DFT results

| formula | space group | case | method | remark | result | experimental value |
|---|---|---|---|---|---|---|
| Co5Ge3 | P63/mcm | Pb substituting for Ge, 1 in 12 | HSE06 | doubtful: the run may have ended in a false, metastable or unconverged electronic or spin state | near-Fermi-level density of states (DOS, window half-width ≈ 0.4 eV) 0.160 states/eV per atom; spin polarization near the Fermi level 27.00 %; net spin magnetic moment per cell 26.01 μB; largest single-site spin moment (m_max) 1.775 μB | - |
| Au4Al3 | I4/mmm | neutral C interstitial, 35-atom cell | HSE06 | - | near-Fermi-level density of states (DOS, window half-width ≈ 0.4 eV) 0.192 states/eV per atom | - |
| W2FeB2 | P4/mbm, no. 127 | substitutional Ni impurity at the Fe site, 1/6 substitution | PBEsol | - | near-Fermi-level density of states (DOS, window half-width ≈ 0.4 eV) 0.506 states/eV per atom; spin polarization near the Fermi level -29.18 %; net spin magnetic moment per cell 7.962 μB; largest single-site spin moment (m_max) 1.527 μB | - |
| Zr2Si | P-62m, no. 189 | - | HSE06 | - | average volume per atom 20 Å3/atom | Zr2Si (I4/mcm): volume = 19.29 Å³/atom (diffraction) |
| ZnSn2Bi | R3m, no. 160 | (11-20) face, t_film = 6.5 Å | PBEsol | doubtful | near-Fermi-level density of states (DOS, window half-width ≈ 0.2 eV) 0.300 states/eV per atom | - |
| KBiSeTe | R3m, no. 160 | (11-20) face, t_film = 4.4 Å | r2SCAN | - | surface energy γ 0.2 J m-2 | - |
| Y2Cu3Ga2 | C2/m | - | PBEsol | - | computed bandgap energy 0.0 eV | - |
| Ta2Ru | P4/mmm, no. 123 | - | HSE06 | - | computed bandgap energy 0.0 eV | - |